Simulation summary

When CdHg3Zn2S6 in P3m1 is calculated with r2SCAN, the atomic volume is 23.7 Å3/atom. When H in #65 is calculated with rSCAN, the average electron effective mass is 0.78 m_0. When GeSi7 in P-43m (+2% uniaxial strain along [111], other dimensions held) is calculated with GW (G0W0@PBE), the calculated bandgap is 0.82 eV. When ScIn2AlO6 in #146 is calculated with PBE, the atomic volume is 11.6 Å3/atom. We ran optB88-vdW on PbSi5C6 in #156 (remark: doubtful: it includes the strain energy of another functional's geometry) and found that its E_f is 0.18 eV per atom. We ran PBE+U on Sr4NiMoO8 in Cmmm and found that its largest on-site spin moment is 1.780 Bohr magnetons. When CdAuP3 in #12 ((010)-plane biaxial strain: -2%) is calculated with PBEsol, the atomic volume is 19.3 Å3/atom. We ran PBEsol on 2H-GaP (remark: doubtful) and found that its static dielectric constant is 12.3. Experiment gives GaP (zincblende, F-43m) a static permittivity of 11.1 (298 K). When ordered Sn0.625Ge0.375 in #8 is calculated with PET-OMat-S (machine-learned potential), the atomic volume is 31.7 Å3/atom. When Sc5InN6 in #12 is calculated with vdW-DF, the calculated bandgap is 0.52 eV. We ran PBE0 on TiO2 in #227 ((110)-plane biaxial strain: -0.75%) and found that its calculated Eg (direct) is 5.697 eV. Measurements on unstrained TiO2 (anatase, I41/amd) find a smallest direct gap of 3.98 eV (experiment quoted from earlier work). When ordered Rb0.5Li0.5Ta0.5Nb0.5O3 in #160 is calculated with r2SCAN, the orientationally averaged effective hole mass (harmonic average) is 1.609 m_0.